Calculated properties

r2SCAN+D3(BJ) predicts that MgAs<sub>4</sub>Se<sub>8</sub> (space group C2/m) has an average volume per atom of 24.5 A^3/atom.

r2SCAN gives Mg<sub>8</sub>SeTe<sub>7</sub> (space group Pmm2) an average volume per atom of 32.8 A^3/atom.

MS0 predicts that SrCuSn (space group P6<sub>3</sub>/mmc) has an average volume per atom of 27.0 A^3/atom.

PET-OMAD-S (machine-learned potential) predicts that In4Al2P5As (space group P3m1) (-0.8% biaxial strain in the (0001) plane) has an average volume per atom of 23.8 A^3/atom.

MEAM (force field) predicts that fcc Rh ((110) in-plane biaxial strain of +2%) has an average volume per atom of 14.1 A^3/atom. In the lab, unstrained Rh (Fm-3m) shows a volume of 13.75 Å³/atom (diffraction).

r2SCAN gives Pb6Ge4Se4TeS5 (space group Pm) an average volume per atom of 26.5 A^3/atom.

PBEsol predicts that RuCoNi (space group P3m1) has an average volume per atom of 11.6 A^3/atom.

MACE-MPA-0 (machine-learned potential) gives ZrVGe (space group I4/mmm) an average volume per atom of 17.2 A^3/atom.